When HfTiCl4 (P1, no. 1) is calculated with r2SCAN+D4, the largest local moment is 0.87 μ_B and the magnetic polarization J is 0.06 T. We ran HSE06 on infinite-layer SrFeO2 (P4/mmm, no. 123) and found that its theoretical smallest direct band-gap energy Eg,dir is 2.05 eV. We ran r2SCAN on InGaS3 (R3m) and found that its electron effective mass is 0.21 m0. We ran DD-RSH-CAM with spin-orbit coupling on Tl2CdSnSe4 (I-42m, no. 121) and found that its theoretical band gap is 1.01 eV. In the lab, it shows a band gap of 1.39 eV (optical). We ran r2SCAN+rVV10, from the optical spectrum on InTa2S4 (P3m1, no. 156) (wavelength: 633, thickness: 10) and found that its plasma frequency ωp of the free electrons is 3.79 eV. When Rb2Zn3Te4 (C222, no. 21) is calculated with r2SCAN+rVV10, the atomic volume is 31.7 Å^3/atom. When NaAl(CO3)2 (R-3, no. 148) is calculated with r2SCAN, the E_form is -2.09 eV/atom. We ran PBEsol on V2CrB6 (P6/mmm, no. 191) (remark: the magnetic order is undecided) and found that its largest local moment is 0.88 μ_B, its magnetic polarization J is 0.00 T, its modulus of the electron spin polarization P(EF) is 0.0 % and its lowest energy among non-FM spin configurations, referenced to FM is -2 meV per magnetic atom. When Ca4(SeO3)Se3 (R3m, no. 160) is calculated with optB86b-vdW, the atomic volume is 20.3 Å^3/atom. When Ba3SbF4 (P-3m1) is calculated with r2SCAN+rVV10, the total magnetic moment per atom is 0.00 Bohr magnetons per atom. We ran r2SCAN on cubic perovskite CaMoO3 and found that its E_form is -2.52 eV/atom. Measurements on CaMoO3 (Pnma) find a formation enthalpy of -2.566 eV/atom. When Be2B3P7O24 (P-4, no. 81) is calculated with r2SCAN+rVV10, the εs is 3.8.